Simulation summary

[optB88-vdW] MgAgN (F-43m, #216): formation energy = 0.1 eV/atom
[GW (G0W0 from PBE)] InAlO3 (P63/mmc), +1.5% biaxial strain in the (0001) plane: theoretical smallest direct gap = 4.264 eV
[GGA-PBEsol] CaCH2O3Cl (C2/m, #12), -2% isotropic strain within the (001) plane: longest distance from O to its first shell of neighbours = 1.261 Å, strain normal to the (001) plane = 1.908 %
[LDA] WO2Cl (P4/mmm), -0.8% biaxial strain in the (001) plane (remark: doubtful: the k-mesh, or the interpolation on it, may be too coarse): lattice constant c = 4.779 Å, shortest distance from Cl to its first shell of neighbours = 2.390 Å, longest distance from Cl to its first shell of neighbours = 2.390 Å, strain normal to the (001) plane = 0.228 %
[GGA-PBEsol] GeSi3O8 (P2/m, #10), +1% isotropic strain within the (001) plane: hole mass (harmonic mean over directions) = 1.285 m_e
[Stillinger-Weber (force field)] WSSe, 2D sheet, strained +1.2% along both in-plane axes: lowest optical phonon at the zone centre (negative if imaginary) = 201.0 cm⁻¹
[PET-OMat-S (machine-learned potential)] VPt3 (Pm-3m) (remark: without LO-TO splitting): highest zone-center phonon = 174 cm-1
[PET-OMat-S (machine-learned potential)] Ba2ZnTeO6 (Fm-3m): longitudinal speed of sound in a polycrystal = 5.181 km/s, transverse speed of sound in a polycrystal = 2.714 km/s, elastic Debye temperature = 374.0 K
[GGA-PBEsol] Mn2Ni4PbGa (R-3m): density of states within about 0.2 eV of the Fermi level = 0.578 states/eV per atom, spin polarisation near the Fermi level = -16.12 %, largest spin moment on one atom = 3.410 μB
[r²SCAN+D3(BJ)] SnCdO2 (Cm), on the lattice of SnZnO2: theoretical smallest direct gap = 1.775 eV
[GFN1-xTB (tight binding)] rutile TiO2 (P42/mnm), +1.5% biaxial strain in the (001) plane (remark: without LO-TO splitting): highest zone-center phonon = 640 cm-1 [measured: unstrained TiO2 (rutile, P42/mnm): highest zone-centre phonon = 826 cm⁻¹ (single crystal, B2g mode)]
[SevenNet-l3i5 (machine-learned potential)] CsRbZrCl6 (F-43m): volume = 33 Å³/atom
[GGA-PBE] Ti2Ni2AlP (R3m, #160): bulk modulus = 143 GPa
[HSE06@PBE] MgZnO2 (P3m1, #156), -1.2% isotropic strain within the (0001) plane: theoretical band gap = 3.1 eV [measured: Mg0.5Zn0.5O (alloy): band gap = 4.5 eV (film)]
[GGA-PBEsol] AuSn (P63/mmc), on the lattice of PtSn: density of states within about 0.2 eV of the Fermi level = 0.306 states/eV per atom, mean Fermi velocity = 11.03 10⁵ m/s, Drude plasma energy (mean over directions) = 7.626 eV, Drude plasma energy (in the basal plane) = 7.825 eV, Drude plasma energy (along c) = 7.210 eV, resistivity times mean free path, ρλ (mean over directions) = 10.39 10⁻¹⁶ Ω m²
[GGA-PBE] PdAgAl4 (P4/mmm, #123), fixed PdCuAl4 cell: mean distance to the nearest neighbour = 2.531 Å, mean distance from the Ag site to its 8 nearest neighbours = 2.578 Å
[MACE-MPA-0 (machine-learned potential)] CuGaC2O6 (R-3, #148): lowest optical phonon at the zone centre (negative if imaginary) = 84.77 cm⁻¹
[GGA-PBEsol] KLaCo2O6 (P4/mmm, #123): formation energy = -1.7 eV/atom
[LAK] Ge3Si3N8 (P-6), -3% biaxial strain in the (0001) plane, other dimensions held: electron effective mass = 0.40 m_e
[GFN1-xTB (tight binding)] NbWS4, sheet, -1.5% biaxial strain in its plane: density of states within about 0.2 eV of the Fermi level = 0.733 states/eV per atom, energy relative to the unstrained cell = 3.811 meV/atom, mean in-plane stress, positive in tension = -1.625 N/m
[optB86b-vdW] HfZrTi2Si4 (Pmmm) (remark: doubtful: it includes the strain energy of another functional's geometry): formation energy = -0.5 eV/atom
[GGA-PBEsol] Ta3NbO10 (Amm2, #38), -1.2% isotropic strain within the (001) plane: theoretical band gap = 2.8 eV
[r²SCAN] Na2HgF4 (I4/mmm, #139), 2 GPa: lattice constant a = 4.495 Å, lattice constant c = 11.68 Å, density = 4.540 g/cm³, mean distance to the nearest neighbour = 2.145 Å, mean distance from the Na site to its first shell of neighbours = 2.081 Å
[MACE-MPA-0 (machine-learned potential)] Sr2TiHfO6 (P4/mmm, #123): formation energy = -3.4 eV/atom
[MACE-MPA-0 (machine-learned potential)] MnPtNi6 (P4/mmm, #123): bulk modulus = 196 GPa
[MACE-MPA-0 (machine-learned potential)] Li2BiSbO6 (P4/m, #83) (remark: without LO-TO splitting): highest zone-center phonon = 754 cm-1
[LDA] Ag3Cu2NiSb2 (Amm2, #38) (remark: doubtful: it includes the strain energy of another functional's geometry): formation energy = 0.1 eV/atom
[GGA-PBE] spinel CdY2Se4 (Fd-3m): hole mass (harmonic mean over directions) = 0.345 m_e, shear modulus (Hill average) = 17.97 GPa, Young's modulus (Hill average) = 48.32 GPa, elastic constant C11 = 68.36 GPa, elastic constant C12 = 43.47 GPa
[RPBE] W2Mo2S5Se3 (P3m1, #156) (remark: doubtful: it includes the strain energy of another functional's geometry): formation energy = -0.6 eV/atom
[SevenNet-l3i5 (machine-learned potential)] HgGa2S4 (Aem2, #39): bulk modulus = 34 GPa [measured: HgGa2S4 (defect chalcopyrite, I-4): bulk modulus = 48.1 GPa (powder, high-pressure experiment)]
[GFN1-xTB (tight binding)] GeSiC2 (P3m1), -1% biaxial strain in the (0001) plane: energy relative to the unstrained cell = 3.379 meV/atom, mean in-plane stress, positive in tension = -4.632 GPa
[GGA-PBEsol] Sn2TiSiO8 (I-4m2, #119) (remark: without LO-TO splitting): highest zone-center phonon = 918 cm-1